Computed values

AgTaAs₂ (space group R3̄m) by PET-OMAD-S (machine-learned potential) (remark: without LO-TO splitting) => highest phonon wavenumber at q = 0 (without LO–TO splitting) 230 cm-1
CdZn₅Se₆ (space group P3m1) by HSE06@PBE => calculated Eg 1.9 eV [experiment: CdZn5Se6 (alloy, F-43m): band gap 2.43 eV (295 K, free-exciton photoluminescence)]
Zr₂CoCu (space group Pm), +0.75% uniaxial strain along [001] by GGA-PBE => average DOS within approximately ±0.2 eV of the Fermi level 0.889 states/eV per atom, mean Fermi velocity ⟨vF⟩ 2.301 10⁵ m/s
NiIn₄AuSn₄ (space group C2) by PET-OMat-S (machine-learned potential) => softest optical mode frequency at q = 0 (negative if unstable) 39.52 cm-1
Sr2RuPbO6 (space group I4/m) by r²SCAN => magnetic moment 0.3 μB per atom
vanadium monoselenide (space group P6₃/mmc), on the lattice of NiSe by SCAN => calculated Eg 0.0 eV
Cd2SSe (space group P-6m2), +2.4% biaxial strain in the (0001) plane by SevenNet-0 (machine-learned potential) => E(ε) − E(0) 7.705 meV/atom, average of the two in-plane principal stresses (tension taken as positive) 2.215 GPa
ordered Hf₀.₅Zr₀.₅O₂ (space group P4̄m2), +1.5% biaxial strain in the (001) plane, other dimensions held by GGA-PBE => softest optical mode frequency at q = 0 (negative if unstable) -28.12 cm-1
magnesium germanium nitride (space group P3m1) by PBE+D3 => calculated Eg 0.2 eV [experiment: MgGeN2 (Pna21): band gap 4.28 eV (film, optical transmittance)]
ordered Ge₀.₂₅Si₀.₇₅O₂ (space group P4̄), +1% biaxial strain in the (001) plane by GGA-PBEsol => E(ε) − E(0) 0.388 meV/atom, average of the two in-plane principal stresses (tension taken as positive) 0.408 GPa
ordered Ga₀.₅Al₀.₅N (space group Cm), -2.4% biaxial strain in the (100) plane by GGA-PBE => mean atomic volume 11 Å3/atom
ordered AgAl₀.₅Ga₀.₅S₂ (space group I4̄) by PET-MAD-S 1.6 (machine-learned potential) => formation enthalpy -0.8 eV/atom
CoPd (space group R3̄m) by GGA-PBEsol => average DOS within approximately ±0.2 eV of the Fermi level 1.165 states/eV per atom, mean Fermi velocity ⟨vF⟩ 3.407 10⁵ m/s, spin polarisation in the vicinity of the Fermi level -74.61 %, largest local magnetic moment (spin contribution) 1.969 μB [experiment: Co0.5Pd0.5 (alloy, Fm-3m): ordered moment 1.97 μB (for Co, magnetic diffuse neutron scattering)]
sodium bismuth titanate (space group P4mm), +1.5% biaxial strain in the (001) plane by DFT-LDA => lattice constant a 5.464 Å, unit cell dimension c 3.949 Å, calculated density 5.968 g cm⁻³, mean nearest-neighbor separation 1.966 Å, minimum first-shell coordination distance d_min of Na 2.467 Å, largest Na–ligand distance in the first coordination shell 2.768 Å [experiment: unstrained Na0.5Bi0.5TiO3 (alloy, rhombohedral perovskite, R3c): density 6.01 g/cm³ (ceramic, X-ray density, powder XRD Rietveld)]
Cu2CdSnO4 (space group C2/m), +1% biaxial strain in the (001) plane by PBEsol+U => mean atomic volume 14 Å3/atom
ordered Ta₀.₇₅Nb₀.₂₅C (space group Cmmm), +3% uniaxial strain along [001], other dimensions held by GGA-PBEsol => calculated Eg 0.0 eV